formula	symmetry	case	functional	calculated energy band gap [eV]	lab value
MgCd2O3	Cc	(010) surface, 10.4 Å film	GW (G0W0@r2SCAN)	2.74	-
RbCdInI₆	P312	-	DD-RSH-CAM	3.60	-
Au2SbF8	C2/m	-	SCAN+rVV10	0.00	-
MoTlOCl₄	C2	two-dimensional structure, 1L	HSE06	2.05	-
barium molybdate(001)	P2₁/m	t_film = 14.9 Å	HSE06	5.68	bulk BaMoO4 (scheelite, I41/a): optical gap 4.3 eV (powder, solid-state synthesis at 900 C, crystallite size 154 nm, UV-Vis absorption)
CaCo₂As₂	P4/nmm	-	HISS	0.00	-
cesium calcium iodide(101̄0)	R3̄c	t_film = 7.5 Å	HSE06	4.55	-
LaCuZnGa₂(100)	I4̄m2	t_film = 6.4 Å	HSE06	0.00	-
tantalum ditelluride	P6̄m2	two-dimensional structure, thickness of 4 layers	HSE06+D3(BJ)	0.00	bulk TaTe2 (C2/m): band gap 0 eV (metallic, no gap)
Cs₂PdSe₂	Immm	-	HSE06	1.92	-
Ta₂NbIn₂Se₆	R32	-	HSE06	0.00	-
KLiCrO4	I-4	-	PBEsol	3.08	-
Ta₁₀CuPd	P1̄	-	LDA	0.00	-
Hf₂ZrNi(110)	P4/mmm	t_film = 6.7 Å	HSE06	0.00	-
Bi₃S₄	R3̄m	two-dimensional structure, thickness of 2 layers	HSE06+D3(BJ)	0.00	-
CaPS₃	R3̄	two-dimensional structure, thickness of 2 layers	HSE06+D3	3.98	-
InAlPSb	P2₁/m	-	HSE12+SOC	0.00	-
MgBe2P2	P-3m1	(11-20) surface, 9.1 Å film	HSE06	1.50	-
NbCoP(100)	Pnma	t_film = 6.1 Å	PBEsol+DMFT	0.00	-
Sn₃TeSeS₄	-	two-dimensional structure	r2SCAN	1.31	-
TaRh2Al	I4/mmm	-	r2SCAN	0.00	-
KMgCuSe₂	P2/c	-	HSE06	3.27	-
InAl3As3Sb	P3m1	-	N12-SX	1.19	-
Co2Pt2NiAl5	Amm2	-	HSE12	0.00	-